First-principles data

According to HSE06, wurtzite indium(III) arsenide ((0001) plane strained biaxially by -1.5%) has a calculated band gap of 0.00 eV. Experimentally, InAs (wurtzite, P63mc) has a band gap of 0.48 eV (nanostructure, 10 K, polarized photocurrent spectroscopy).

At the HSE06@PBE level, an isolated sheet of MoW3S8 (uniaxial strain ε_yy = +1%, y in-plane and ⊥ shortest lattice vector) shows a calculated band gap of 2.34 eV.